HSEsol gives a (010) slab of ScPd (space group Cmcm) (9.8-Å-thick slab) (remark: doubtful: it includes the strain energy of another functional's geometry) a surface energy of 1.24 J/m².
r2SCAN meta-GGA predicts that Rb<sub>2</sub>ReFCl<sub>5</sub> (space group I4mm) has a lattice constant a of 7.048 Å and a lattice constant c of 9.868 Å.
r2SCAN meta-GGA predicts that a (10-10) slab of LaRhSn (space group P-62m) (12.8-Å-thick slab) has a mean distance to the nearest neighbour of 2.842 Å, a distance between the film's outermost nuclei of 11.53 Å and a shortest distance between two atoms of 2.679 Å.
r2SCAN meta-GGA predicts that a (100) slab of Hf<sub>2</sub>TiNbN<sub>4</sub> (space group I-4m2) (6.6-Å-thick slab) has a surface energy of 1.55 J/m².
r2SCAN meta-GGA predicts that a neutral C-site vacancy in Ti<sub>3</sub>CN<sub>2</sub> (space group P4/nmm) (48 atoms per supercell) has a density of states within about 0.4 eV of the Fermi level of 0.355 states/eV per atom.
HISS+SOC gives the (100) surface of Ag2Sn (space group I4/mmm) (5.5 Å film) a theoretical band gap of 0.00 eV.
HSEsol gives O substituting for C in V4In2CN (space group P-3m1) (1 in 4) a density of states within about 0.4 eV of the Fermi level of 0.527 states/eV per atom.
HSE06 hybrid DFT gives Au substituting for In in TiAl3-type Pd3In (space group I4/mmm) (1 in 8) (remark: doubtful) a substitution energy of 2.09 eV.
rev-vdW-DF2 predicts that PdAuIn (space group R-3m) has a density of states within about 0.2 eV of the Fermi level of 0.424 states/eV per atom.
HSE06 hybrid DFT gives a neutral P-on-Zn antisite in Fr4ZnP2 (space group R-3m) (28-atom cell) a net spin moment of the cell of 3 μB and a largest spin moment on one atom of 0.461 μB.
SevenNet-l3i5 (machine-learned potential) gives Li2SiO3 (space group Cmc21) a volume of 10.2 Å³ per atom. Experimentally, Li2SiO3 (Cmc21) has a volume of 9.84 Å³/atom (diffraction).
HSE06 hybrid DFT gives Mo8Rh4AlNi3 (space group I4/mmm) (remark: doubtful: it includes the strain energy of another functional's geometry) an energy of formation of -0.03 eV per atom.
PET-OMat-S (machine-learned potential) gives SrCaPd<sub>2</sub>Ga<sub>4</sub>Si<sub>2</sub> (space group C2) a transverse speed of sound in a polycrystal of 2.259 km/s and an elastic Debye temperature of 280.2 K.
HSE06 hybrid DFT gives RhAsP (space group P2<sub>1</sub>) (remark: doubtful) a mean electron mass of 1.11 electron masses.
DFT (PBEsol) predicts that a Co dopant on a Pt site in PtAu<sub>2</sub>Zn (space group I-4m2) (1 of 8 replaced) has a lattice constant a of 3.980 Å, a lattice constant c of 7.838 Å, a mean distance from the doped site to its 12 nearest neighbours of 2.761 Å and a change in volume per atom of -0.748 %.
r2SCAN meta-GGA gives a Ti dopant on a Ta site in TaWCo<sub>9</sub>Cu (space group R3m) (1 of 4 replaced) (remark: doubtful) a substitution energy of -0.51 eV.
r2SCAN meta-GGA gives a Sb dopant on a Te site (next to 6 Pb) in PbSnSeTe (space group R-3m) (1 of 8 replaced) a lattice constant a of 4.416 Å, a lattice constant c of 43.45 Å, a mean distance from the doped site to its 6 nearest neighbours of 3.133 Å and a change in volume per atom of -1.054 %.
BEEF-vdW gives a Ta dopant on a Sc site in Sc<sub>2</sub>WRh<sub>9</sub> (space group P4/mmm) (1 of 8 replaced) (remark: doubtful: it includes the strain energy of another functional's geometry) a substitution energy of 0.03 eV.
HISS gives the (100) surface of Na3TaS4 (space group I-42m) (15.4 Å film) an electron affinity of 3.25 eV.
r2SCAN+SOC predicts that a (11-20) slab of SrSn<sub>2</sub>As<sub>2</sub> (space group R-3m) (6.3-Å-thick slab) (remark: doubtful: it includes the strain energy of another functional's geometry) has a surface energy of 0.54 J/m².
r2SCAN meta-GGA gives a neutral Rb vacancy in Rb2KOCl (space group Cmcm) (30-atom cell) a largest shift of a host atom of 0.345 Å.
r2SCAN+D3(BJ) gives YZr<sub>11</sub>Ti<sub>12</sub>Ir<sub>12</sub> (space group Cm) a density of states within about 0.4 eV of the Fermi level of 0.723 states/eV per atom.
HISS gives a (100) slab of Nb<sub>8</sub>Co (space group I4/mmm) (9.6-Å-thick slab) (remark: doubtful: it includes the strain energy of another functional's geometry) a surface energy of 2.10 J/m².
r2SCAN meta-GGA gives a neutral Mg vacancy (site 3 of 3) in Mg3Ru (space group I4/mmm) (32-atom cell, Ru-rich) a defect formation energy of 1.24 eV.